DFT results

In experiments on AlCuTe2 (I-42d), the thermal conductivity is 0.032 W/(cm K) (chalcopyrite). chalcopyrite AlCuTe2 (temperature: 300) was studied in DFT-PBEsol, where its lattice thermal conductivity along the most conductive direction at 300 K from the Boltzmann transport equation with PBEsol equals 11.77 W/m-K, its average lattice thermal conductivity of the isotopically pure crystal at 300 K (BTE, PBEsol) equals 11.99 W/m-K, its PBEsol-BTE ratio of four-phonon to total scattering for heat-transporting modes at T = 300 K equals 18.7 %, its MFP above which phonons contribute half of κL at 300 K from the Boltzmann transport equation with PBEsol equals 266.4 nm, its a-axis lattice thermal conductivity at 300 K (BTE, PBEsol) equals 11.77 W/m-K and its lattice thermal conductivity along the b axis at 300 K from the Boltzmann transport equation with PBEsol equals 11.77 W/m-K.
When BiKO2 (C2/c) is measured, the volume is 18.92 Å³/atom (diffraction). Within DFT-HSE06, BiKO2 in C2/c is found to have a V/N of 19.7 Å³/atom.